YbV4O8 (P21/c): theory against experiment

### Volume
| source | value | notes |
|---|---|---|
| DFT-r2SCAN | 10.67 Å³/atom | calculated |
| r2SCAN+U | 10.82 Å³/atom | calculated |
| expt. | 10.68 Å³/atom | 50 K, diffraction |
| expt. | 10.64 Å³/atom | 150 K, diffraction |
| expt. | 10.64 Å³/atom | 65 K, diffraction |